Computed values

AgAl2S4 [P-42m]
functional: HSE06
elastic constant C33: 56.64 GPa
elastic constant C44: 17.77 GPa
Poisson's ratio (Hill average): 0.349

InMg2O6Sb [R3, no. 146], +1% uniaxial strain along [0001]
functional: r2SCAN
median energy of the optical transitions: 9.787 eV
energy relative to the unstrained cell: 0.683 meV/atom
uniaxial stress, positive in tension: 2.234 GPa

KGaBr6 [P1]
functional: PBEsol
bulk modulus: 5 GPa

GaPt3Y4 [Pmm2, no. 25], +2% biaxial strain in the (001) plane
functional: PBEsol
volume: 22.3 Å³/atom

W2HfS5Te [Cm]
functional: r2SCAN+D3(BJ)
remark: doubtful
hole mass (harmonic mean over directions): 1.753 m_e

MgCd2HgS4 [P3m1]
functional: PBEsol
bulk modulus: 60 GPa

Pd3Fe7 [C2/m], spins ferromagnetic
functional: PBEsol
volume: 12.5 Å³/atom

ordered Sn0.25Ge0.5Si0.25Se2 [P-4, no. 81]
functional: r2SCAN
volume: 28.9 Å³/atom

Ni5Sn2 [P4/mmm, no. 123], on the lattice of Pt5Sn2
functional: PBEsol
mean distance to the nearest neighbour: 2.702 Å
mean distance from the Ni site to its first shell of neighbours: 2.759 Å

VO [F-43m]
functional: LDA
remark: not the ground state
calculated band gap: 0.00 eV

ordered GeSe0.5Te0.5 [Cm, no. 8]
functional: LAK
onset of strong absorption (10 per μm): 1.494 eV
reflectance at 589 nm: 47.85 %
refractive index at 589 nm: 5.075
extinction coefficient at 589 nm: 1.421
refractive index at 193 nm: 0.998
extinction coefficient at 193 nm: 2.249

Ag3AsSe3 [R3c, no. 161], -1.5% biaxial strain in the (0001) plane
functional: r2SCAN
hole mass (harmonic mean over directions): 0.454 m_e

NiPt2Sn [P4/mmm, no. 123]
functional: r2SCAN
elastic constant C13: 166.7 GPa
elastic constant C33: 303.7 GPa
elastic constant C44: 78.57 GPa
Poisson's ratio (Hill average): 0.335
longitudinal speed of sound in a polycrystal: 4.509 km/s
transverse speed of sound in a polycrystal: 2.245 km/s

IrLiO6Pb2 [R3, no. 146]
functional: HSE06
lowest optical phonon at the zone centre (negative if imaginary): 106.4 cm⁻¹

Al4CoNb4Pt3 [Pm, no. 6]
functional: MACE-MPA-0 (machine-learned potential)
shear modulus (Hill average): 52.34 GPa
Young's modulus (Hill average): 144.1 GPa
Poisson's ratio (Hill average): 0.376
longitudinal speed of sound in a polycrystal: 5.169 km/s
transverse speed of sound in a polycrystal: 2.302 km/s
elastic Debye temperature: 308.6 K

ordered Zn0.6Hg0.4S0.8Se0.2 [I-4m2, no. 119]
functional: LDA
hole mass (harmonic mean over directions): 0.177 m_e

MnNiSi [Cm, no. 8]
functional: HSE06
remark: doubtful: it includes the strain energy of another functional's geometry
formation energy: -0.08 eV/atom

HgMn3Se3Te [P3m1], no spin
functional: PBEsol
volume: 21.2 Å³/atom

Au6NiPd [I4/mmm, no. 139], +2% biaxial strain in the (001) plane, other dimensions held
functional: vdW-DF3-opt1
density of states within about 0.2 eV of the Fermi level: 0.489 states/eV per atom

C13H11Br2N2Sb [Cm], +1.6% biaxial strain in the (001) plane
functional: HSE06
calculated band gap: 3.00 eV

BaCrNbO6Sr [F-43m, no. 216], no spin
functional: r2SCAN
lattice constant a: 7.921 Å
density: 6.225 g/cm³
mean distance to the nearest neighbour: 2.130 Å

ordered Mg0.5Zn0.5O [C2/m, no. 12], -1.5% biaxial strain in the (001) plane
functional: WC
calculated smallest direct gap: 2.400 eV
experiment: Mg0.5Zn0.5O (alloy, P63mc): band gap 4.5 eV (film)

CaTl2As2 [P63/mmc]
functional: PET-OMat-S (machine-learned potential)
elastic constant C44: 15.76 GPa
Poisson's ratio (Hill average): 0.269
longitudinal speed of sound in a polycrystal: 3.008 km/s
transverse speed of sound in a polycrystal: 1.690 km/s
elastic Debye temperature: 181.2 K

FeNi9Cu2 [P4/mmm]
functional: SOGGA
magnetic moment: 0.64 μB/atom